Benchmark for matsubaraite (Sr4Ti5Si4O22) (C2/m)

Volume: calculated: r²SCAN+U 12.18 Å³/atom; r²SCANh 12.07 Å³/atom; DFT (r2SCAN) 12.16 Å³/atom | lab: 12.09 Å³/atom (diffraction)